Calculated properties

HSE06 hybrid DFT run on Mg2Si (space group Fm-3m) finished: calculated smallest direct gap = 2.581 eV; vs measured: smallest direct gap 2.17 eV (roughly, at 77 K, by reflectivity)
LAK run on HfZr2TiO8 (space group Fmm2), Cl substituting for O (4-fold site), 1 in 16 finished: net spin moment of the cell = 1 μB, largest spin moment on one atom = 0.880 μB
PET-MAD-S 1.6 (machine-learned potential) run on tetragonal CaCd3Si (space group P4/nmm) finished: elastic constant C44 = 15.28 GPa
GGA-PBE run on GaPSe4 (space group I-4), (100) surface, 9.0 Å film finished: ionization energy = 5.83 eV
GGA-PBEsol run on RuPtAl2 (space group Fm-3m) finished: density of states within about 0.4 eV of the Fermi level = 0.320 states/eV per atom
rev-vdW-DF2 run on trigonal Sc2GaN3 (space group P-3m1) finished: calculated smallest direct gap = 1.990 eV
r2SCAN+rVV10 run on tetragonal YSi2TaO8 (space group I-4), Vac_Si⁰ (site 1 of 2), 24-atom supercell, elemental reference states (remark: doubtful: it includes the strain energy of another functional's geometry) finished: formation energy = 14.09 eV
r2SCAN meta-GGA run on orthorhombic Cd3Se2Te (space group Cmc2_1), (110) surface, film 13.0 angstroms in thickness finished: mean distance to the nearest neighbour = 2.648 Å, distance between the film's outermost nuclei = 12.23 Å, shortest distance between two atoms = 2.549 Å
DFT-LDA run on rhombohedral Al2AsBi (space group R3m), (11-20) surface, film 4.2 angstroms in thickness finished: electron affinity = 3.81 eV
DFT-LDA run on tetragonal Fe2CoNi (space group P4/mmm), (110) surface, film 4.0 angstroms in thickness (remark: doubtful: the cells may differ in a second way, such as a distortion that only some of them made, so their differences needn't come from the stated change) finished: work function = 5.18 eV
r2SCAN meta-GGA run on rock-salt NiH, (001) surface, film 11.2 angstroms in thickness finished: calculated band gap = 0.00 eV
BLYP run on monoclinic PdNi5Al6 (space group C2/m), (001) surface, film 6.1 angstroms in thickness (remark: doubtful: it includes the strain energy of another functional's geometry) finished: surface energy = 1.09 J/m2
GGA-PBEsol run on trigonal ScInAlN3 (space group P3m1), (11-20) surface, film 6.2 angstroms in thickness finished: ionization energy = 4.49 eV
PET-MAD-S 1.6+D3(BJ) (machine-learned potential) run on orthorhombic Ga3P2As (space group Imm2) finished: volume = 20.7 Å³/atom
r2SCAN meta-GGA run on monoclinic NbW3Se3S5 (space group Pm) finished: density of states within about 0.4 eV of the Fermi level = 0.357 states/eV per atom
r2SCAN+D3(BJ) run on hexagonal Cu3Sn (space group P6_3/mmc), (0001) surface, film 6.5 angstroms in thickness (remark: doubtful: it includes the strain energy of another functional's geometry) finished: surface energy = 1.51 J/m2
r2SCAN meta-GGA run on Nb2VCN2 (space group I4/mmm), (110) surface, 8.6 Å film finished: calculated band gap = 0.00 eV
GGA-PBEsol run on Sr2Ni2SiGe (space group Pmm2), neutral Ni vacancy (next to 1 Ge and 2 Si), 24-atom cell finished: density of states within about 0.4 eV of the Fermi level = 0.781 states/eV per atom
r2SCAN meta-GGA run on Sc4AlN5 (space group C2/m), (100) surface, 18.0 Å film finished: work function = 3.21 eV
r2SCAN+rVV10 run on tetragonal NbSiC2 (space group P-4m2) (remark: doubtful) finished: density of states within about 0.4 eV of the Fermi level = 0.570 states/eV per atom
GGA-PBE run on Cs4RbCa2As3 (space group I4/mmm) finished: volume = 39.9 Å³/atom
GGA-PBEsol run on CaMnZn2 (space group P4/nmm), (100) surface, 6.1 Å film finished: net magnetic moment = 0.64 μB/atom
WC run on tetragonal HfSnS4 (space group I4_1/a) (remark: doubtful: it includes the strain energy of another functional's geometry) finished: formation energy = -0.96 eV/atom
GGA-PBEsol run on AlBNP (space group Pmm2), C substituting for N, 12.5% C (remark: doubtful: the cells may differ in a second way, such as a distortion that only some of them made, so their differences needn't come from the stated change) finished: density of states within about 0.4 eV of the Fermi level = 0.144 states/eV per atom
r2SCAN meta-GGA run on orthorhombic ordered Sn0.5Si0.5O2 (space group Cmmm) finished: calculated smallest direct gap = 2.504 eV
DFT-LDA run on β-TiCl3 (space group P63/mcm), neutral Ti vacancy, 24-atom cell (remark: doubtful) finished: net spin moment of the cell = 0.000 μB
mBJ run on rhombohedral Sb2Te3, As_Te (6-fold site), 1 in every 21 substituted finished: calculated gap between filled and empty levels = 0.000 eV
GGA-PBE run on monoclinic RuNiSi2 (space group P2_1) (remark: doubtful: it includes the strain energy of another functional's geometry) finished: formation energy = -0.58 eV/atom
r2SCAN+D3(BJ) run on SrBiS2F (space group P4/nmm), sheet, 1 layer finished: electron affinity = 4.15 eV
r2SCAN meta-GGA run on Pd4Co2Si3 (space group Amm2) finished: calculated band gap = 0.00 eV
r2SCAN meta-GGA run on orthorhombic ordered Ge0.5Si0.5O2 (space group Cmmm), Cl_O (next to 2 Ge and 1 Si), 1 in every 16 substituted finished: substitution energy = 8.11 eV
GGA-PBEsol run on trigonal SnSi2Ge3 (space group P3m1), Sn_Ge⁰ (site 1 of 6), 48-atom supercell, elemental reference states finished: formation energy = 0.22 eV